Simulation summary

| compound | symmetry | case | theory | remark | result | expt. |
|---|---|---|---|---|---|---|
| AsB₄NP₂ | Cm | - | N12 | - | volume 10.2 Å³/atom | - |
| AlGaMgO₄ | Imma | - | PBEsol | - | computed band gap 3.91 eV | - |
| Be₃CdSeTe₃ | Amm2 | - | r2SCAN | - | energy of formation -0.53 eV/atom | - |
| BaS₂Se₄Sr₅ | Cm | - | MACE-MPA-0+D3(BJ) (machine-learned potential) | - | shear modulus (Hill average) 30.10 GPa; Young's modulus (Hill average) 74.17 GPa; highest zone-centre vibration of the computed cell 231.6 cm⁻¹; energy of mixing from Ba3SSe2 and Sr3SSe2 in the P-3m1 structure 9.415 meV/atom; Poisson's ratio (Hill average) 0.232; longitudinal speed of sound in a polycrystal 4.426 km/s | - |
| α-Zr | P63/mmc | +1.5% shear strain between [11-20] and [0001] | HSE06 | - | density of states within about 0.2 eV of the Fermi level 0.604 states/eV per atom; mean Fermi velocity 4.812 10⁵ m/s | - |
| tetraarsenic triselenide | R3̄m | pressurized to 1.5 GPa | LDA | without LO-TO splitting | top optical phonon 264 cm-1 | - |
| Nb6Cr | C2/m | +0.5% uniaxial strain along [100] | PBEsol | - | volume 16.6 Å³/atom | - |
| ordered Mg₀.₄Cd₀.₂Zn₀.₄O | I4̄m2 | - | MS-PBEl | - | computed smallest direct gap 1.334 eV | - |
| O₆PbSc₂Sn | R3 | - | r2SCAN | - | lattice constant a 5.541 Å; lattice constant c 14.73 Å; density 6.510 g/cm³; mean distance to the nearest neighbour 2.097 Å | - |
| GeLuZr | P4/nmm | fixed ScZrGe cell | r2SCAN | - | phonon-limited resistivity at 300 K 42.9 μΩ cm | - |
| Au₂LaZn₃ | P6/mmm | fixed LaRh₂Zn₃ cell | PBEsol | - | density of states within about 0.2 eV of the Fermi level 0.528 states/eV per atom; Drude plasma energy (mean over directions) 5.721 eV; Drude plasma energy (in the basal plane) 5.103 eV; Drude plasma energy (along c) 6.790 eV; resistivity times mean free path, ρλ (mean over directions) 10.54 10⁻¹⁶ Ω m²; resistivity times mean free path, ρλ (in the basal plane) 12.40 10⁻¹⁶ Ω m² | - |
| TaAg2 | Cmcm | - | PBEsol+SOC | - | density of states within about 0.2 eV of the Fermi level 0.663 states/eV per atom | - |
| Cu₂O₂PbS₂Sr | P3m1 | - | LDA | - | energy of formation -1.20 eV/atom | - |
| ordered Cd₀.₇₅Hg₀.₂₅S₀.₅Se₀.₅ | R3m | [0001]–[112̄0] shear strain: +1.12% | Stillinger-Weber (force field) | without LO-TO splitting | top optical phonon 363 cm-1 | - |
| CF₃Hf₄ | Pm3̄m | - | HSE06 | - | density of states within about 0.2 eV of the Fermi level 0.395 states/eV per atom | - |
| zircon scandium vanadate | - | pressurized to 4 GPa | HSE06 | - | computed smallest direct gap 4.282 eV | ScVO4 (I41/amd) at ambient pressure: optical gap 3.49 eV (77 K, lowest band of the luminescence excitation spectrum) |